Computed values

Co2PdInSe4 (P-42m)
functional: r²SCAN
maximum local moment m_max: 2.18 μ_B
magnetisation μ_0M: 0.00 T
absolute value of the spin polarization at E_F: 0.0 %
FM stabilisation energy against the most favourable competing order: -91 meV per magnetic atom

Li3As (trilithium arsenide) (P63/mmc)
functional: HSE06
calculated VBM–CBM gap: 1.18 eV

V6GaAl (Pm-3)
functional: PBE
heat of formation: -0.16 eV atom⁻¹

CuFeO(AsO4) (C2/c), element: Fe
functional: PBEsol+U+V
mean linear-response U: 6.27 eV
linear-response inter-site V averaged over the ligands: 1.15 eV
d character of the VBM (PBEsol+U+V): 11 %

Rb2NiS2 (Immm)
functional: PBE
ρ: 3.82 g/cm³
E_coh: 3.30 eV atom⁻¹

perovskite potassium trifluoronickelate (Pm-3m)
functional: r²SCAN+U
maximum local moment m_max: 1.74 μ_B
magnetisation μ_0M: 0.00 T
FM stabilisation energy against the most favourable competing order: -72 meV per magnetic atom
experimental value: ordered moment 1.9 μB (perovskite, for Ni, neutron diffraction)

Sc5Rh6Si6 (Im-3m)
functional: r²SCAN
total magnetic moment per atom: 0.00 μB/atom

Ta2C (Pnnm)
functional: PBE
total magnetic moment per atom: 0.00 μB/atom

ReP3 (Pnma)
functional: HSE06
calculated minimum direct band gap: 0.55 eV

NaO2 (sodium hyperoxide) (P21/c)
functional: r²SCAN
volume per atom: 13.2 Å^3/atom
experimental value: NaO2 (Pnnm): volume 13.53 Å³/atom (diffraction)

β-bismuth(III) fluoride
functional: r²SCAN
ρ: 7.93 g/cm³
E_coh: 3.84 eV atom⁻¹
experimental value: BiF3 (phase not stated): density 8.3 g/cm³, cohesive energy 3.47 eV per atom (heats of formation)

FeNbTe3 (P21/m)
functional: r²SCAN+rVV10
total magnetic moment per atom: 0.00 μB/atom

TlSnF3 (Cmcm)
functional: r²SCAN+rVV10
bulk modulus B_0: 23 GPa

Mg2Al2Se5 (Cc)
functional: HSE06
calculated VBM–CBM gap: 3.26 eV

NaCuMnS2 (P3m1)
functional: r²SCAN
total magnetic moment per atom: 0.00 μB/atom

Ag3Au2In5Se10 (P1)
functional: r²SCAN+rVV10
ρ: 6.32 g/cm³
E_coh: 3.31 eV atom⁻¹

CuSnF6 (P-1)
functional: r²SCAN
remark: the magnetic order is undecided
maximum local moment m_max: 0.80 μ_B
magnetisation μ_0M: 0.00 T
FM stabilisation energy against the most favourable competing order: 0.0 meV per magnetic atom

Ba2PbZrO5 (Imm2)
functional: HSE06
heat of formation: -2.60 eV atom⁻¹

CaCdHf2O6 (Pmn21)
functional: r²SCANh
calculated VBM–CBM gap: 4.82 eV

KNi2SbTe2 (P63/mmc)
functional: r²SCAN
ρ: 6.26 g/cm³
E_compound − E_competing phases: 28 meV atom⁻¹
E_coh: 3.34 eV atom⁻¹
N(E_F): 0.39 per eV per atom

MgZrI4 (P3m1)
functional: r²SCAN+rVV10
total magnetic moment per atom: 0.00 μB/atom

Dy4Ir7Sn6 (Im-3m)
functional: r²SCAN
mean linear thermal expansion coefficient at 300 K within the full quasi-harmonic approximation (r2SCAN): 9.4 ×10⁻⁶ K⁻¹
degree of cancellation of the positive thermal expansivity contribution by negative-γ phonon modes at T = 300 K (r2SCAN meta-GGA): 0.0 %

orthorhombic BaCu2Se2
functional: HSE06
calculated minimum direct band gap: 1.69 eV
experimental value: band gap 1.63 eV (diffuse reflectance)

CsKCrI4 (P42/mmc)
functional: r²SCAN
total magnetic moment per atom: 0.00 μB/atom

B2 HfRu
functional: PBE
ρ: 13.55 g/cm³
E_compound − E_competing phases: -363 meV atom⁻¹
E_coh: 7.35 eV atom⁻¹
N(E_F): 0.20 per eV per atom

PdPb3 (Cmce)
functional: r²SCAN
total magnetic moment per atom: 0.00 μB/atom

SrSi2 (strontium disilicide) (Pmmn)
functional: r²SCAN
ρ: 3.45 g/cm³
E_compound − E_competing phases: 59 meV atom⁻¹
E_coh: 4.07 eV atom⁻¹
N(E_F): 0.45 per eV per atom
experimental value: SrSi2 (phase not stated): density 3.35 g/cm³ (cubic)

Zr3Co4Sn3 (Imm2)
functional: r²SCAN
maximum local moment m_max: 1.46 μ_B
magnetisation μ_0M: 0.00 T
absolute value of the spin polarization at E_F: 0.0 %

Ti2RuO6 (P42/mnm)
functional: r²SCAN+U
maximum local moment m_max: 1.11 μ_B
magnetisation μ_0M: 0.00 T
FM stabilisation energy against the most favourable competing order: -13 meV per magnetic atom

Cs3Mn2F9 (Cm)
functional: r²SCAN+U+rVV10
remark: the magnetic order is undecided
total magnetic moment per atom: 0.57 μB/atom

KPdS2 (P2/m)
functional: r²SCAN+rVV10
volume per atom: 21.7 Å^3/atom

Na2CuFeO4 (P21/m)
functional: r²SCAN+U
ρ: 4.61 g/cm³
E_compound − E_competing phases: 24 meV atom⁻¹